Computed values

[PBEsol] Cu2AgIn (F-43m), at the lattice parameters of Li2AgIn: average nearest-neighbor distance = 2.807 Å, average nearest-neighbor distance at the 8-coordinate Cu site = 2.807 Å
[PBE] hexagonal manganese monotelluride, under biaxial strain of -3% in the (0001) plane, other dimensions fixed: magnetic moment = 0.00 μ_B/atom
[PBE] LaY (P-6m2), under biaxial strain of +3.6% in the (0001) plane, other dimensions fixed: density of states within about 0.2 eV of the Fermi energy = 1.999 states/eV per atom, Fermi velocity averaged over the Fermi surface = 2.565 10⁵ m/s, mean in-plane normal stress in the tension-positive convention = 2.407 GPa
[PBE] TiNbSi4 (Amm2), at the lattice parameters of TiVSi4: density of states within about 0.2 eV of the Fermi energy = 0.364 states/eV per atom
[HSE06] wurtzite boron nitride: calculated smallest direct gap = 9.968 eV [experiment: BN (hexagonal (layered), P63/mmc): smallest direct gap 6.42 eV (film, 300 K, photocurrent excitation spectroscopy)]
[PBEsol] In2AlP3 (P3m1): polycrystalline shear wave velocity = 2.957 km s⁻¹, Θ_D (elastic) = 342.0 K
[PET-MAD-S 1.6 (machine-learned potential)] ordered CuCl0.75Br0.25 (P3m1): softest optical mode frequency at q = 0 (negative if unstable) = 26.50 1/cm
[SCAN] HfPtSi2 (Pmmm), on the lattice of TiPtSi2: calculated band gap = 0.00 eV
[PBEsol] Mg2GeSiN4 (Pc), at 2.5 GPa: softest optical mode frequency at q = 0 (negative if unstable) = 167.7 1/cm, mean clamped-ion dielectric constant = 4.687, n_avg (long-wavelength limit, mean over directions) = 2.165
[PET-OMat-S (machine-learned potential)] Cs2FeAsI (Ima2) (remark: doubtful: it relaxed to a cell whose proportions differ from the given one's by over 8%): isotropic shear modulus μ (Hill approximation) = 4.39 GPa, VRH Young's modulus = 11.18 GPa
[PBEsol] BaNiOSe (Cmcm): V/N = 19.3 Å³/atom
[r2SCAN] high quartz (silicon(IV) oxide): calculated smallest direct gap = 6.303 eV [experiment: SiO2 (P42/mnm): optical gap 8.75 eV (single crystal, 290 K, optical absorption threshold)]
[MACE-MPA-0 (machine-learned potential)] ordered Sn0.8125Si0.1875 (P3m1): softest optical mode frequency at q = 0 (negative if unstable) = 13.52 1/cm
[PBE+D3(BJ)] ordered ReS1.25Se0.75 (Pm), ε_biax = -3% in the (001) plane: density of states within about 0.4 eV of the Fermi energy = 0.274 states/eV per atom, strain energy = 25.73 meV atom⁻¹, mean in-plane normal stress in the tension-positive convention = -7.770 GPa
[PET-OMat-S (machine-learned potential)] In4GaAl3N8 (Cm), +1% biaxial strain in the (001) plane: strain energy = 2.279 meV atom⁻¹, mean in-plane normal stress in the tension-positive convention = 2.670 GPa
[r2SCAN] Al4HfTiO10 (Amm2), ε_biax = -1.2% in the (001) plane: unit-cell edge length a = 9.793 Å, unit-cell edge length b = 3.566 Å, c-axis lattice parameter = 9.517 Å, mass per unit volume = 4.939 g/cm3, average nearest-neighbor distance = 1.857 Å, smallest first-neighbour distance of oxygen = 1.802 Å